Computed values

NaMnSe2 [P3m1, trigonal] | r²SCAN+rVV10 | net moment 1.00 μB/atom
MgNi2F9 [P1, triclinic] | r²SCAN+U | density 3.90 g/cm³ | energy above competing phases 70 meV/atom
CsNaCdTe2 [Cccm, orthorhombic] | HSEsol | volume 36.4 Å³/atom
Ba3P14 [C2, monoclinic] | DD-RSH-CAM with spin-orbit coupling | calculated excess of the least direct gap over the band gap by DD-RSH-CAM 0.19 eV
In2Te4O11 [C2/c], no spin | r2SCAN | bulk modulus 45 GPa
RbSmO2 [R-3m] | r²SCAN+rVV10 | density 6.18 g/cm³ | energy above competing phases -128 meV/atom
rock-salt tin(II) selenide | optB86b-vdW | volume 27.1 Å³/atom; vs experiment: volume = 27.27 Å³/atom (diffraction)
HfZr2TaTe2 [P4mm] | r²SCAN+rVV10 | energy of formation -0.58 eV/atom
Cr3O2F4 [P21/c] | r²SCAN+U | volume 11.2 Å³/atom
LiBa4AsSe3 [P3m1, trigonal] | HSE06 | calculated band gap 1.82 eV
Ta2RhB2 [P4/mnc] | PBE | net moment 0.00 μB/atom
Mn2Pt [I4/mmm, tetragonal] | r2SCAN | volume 14.9 Å³/atom
RbTlCl2 [Pmma] | HSEsol | calculated band gap 3.41 eV
Yb3PbO [Pm-3m] | r²SCAN+rVV10 | bulk modulus 70 GPa
barium titanium sulfide [C2221, orthorhombic] | r2SCAN | volume 23.3 Å³/atom; vs experiment: BaTiS3 (P63/mmc): volume = 22.92 Å³/atom (diffraction)
zinc thioaluminate [I-4, tetragonal] | r2SCAN | density 2.82 g/cm³ | energy above competing phases -23 meV/atom | cohesive energy 4.12 eV/atom; vs experiment: ZnAl2S4 (P63mc): density = 2.6 g/cm³
SrRu2Ge2 [I4/mmm, tetragonal] | r2SCAN | bulk modulus 83 GPa
CuSiO3 [Pmma] | vdW-DF3-opt2 (remark: the crystal is unstable) | energy to give off O2 1.11 eV per molecule
CuAuIn2Te4 [P-42m, tetragonal] | r²SCAN with spin-orbit coupling | split-off energy of the valence edge in r2SCAN 0.369 eV | spin splitting at the valence edge in r2SCAN 1 meV | Rashba coefficient of the valence edge in r2SCAN 0.10 eV Å | spin splitting at the conduction edge in r2SCAN 4 meV | Rashba coefficient of the conduction edge in r2SCAN 0.34 eV Å
CoInCm2O6 [P21/c, monoclinic] | HSE06 | calculated least direct gap 3.61 eV
K2Li3MnS4 [Ibam, orthorhombic] | r2SCAN | density 2.24 g/cm³ | energy above competing phases 63 meV/atom | cohesive energy 3.46 eV/atom | states at Fermi level 0.19 per eV per atom
AgLuAu2Cl6 [P-1] | r2SCAN | density 5.69 g/cm³ | energy above competing phases 37 meV/atom | cohesive energy 3.43 eV/atom
PbCuF8 [C2/m, monoclinic] | r2SCAN | energy of formation -1.58 eV/atom
YOs3B2 [P6/mmm, hexagonal] | PBE | net moment 0.00 μB/atom
chromium(III) arsenate [Cmmm, orthorhombic] | r²SCAN+U | magnetisation 0.00 T | lead of parallel spins over the best other order -44.2 meV per magnetic atom
AgMnTe2 [I-42d, tetragonal] | r2SCAN | calculated band gap 0.00 eV
KAgCdTe2 [I-4m2, tetragonal] | PBEsol | density 5.71 g/cm³
LiCrS2 [I41/amd, tetragonal] | r²SCAN+rVV10 | calculated least direct gap 0.85 eV
Rb3LuCl6 [P21/c, monoclinic] | r²SCAN+rVV10 | net moment 0.00 μB/atom
CaBiF7 [P21/m, monoclinic] | r2SCAN | mass that the first step gives off as F2 9.9 %
cobalt aluminum oxide [Fd-3m, cubic], double counting: following, kelvin: 600 | PBEsol+DMFT at 600 K | mean lasting moment of the Co atoms by DMFT 2.9 μB
Tl5SmTe4 [P-1, triclinic] | r²SCAN+rVV10 | shear modulus 16 GPa | Young's modulus 41 GPa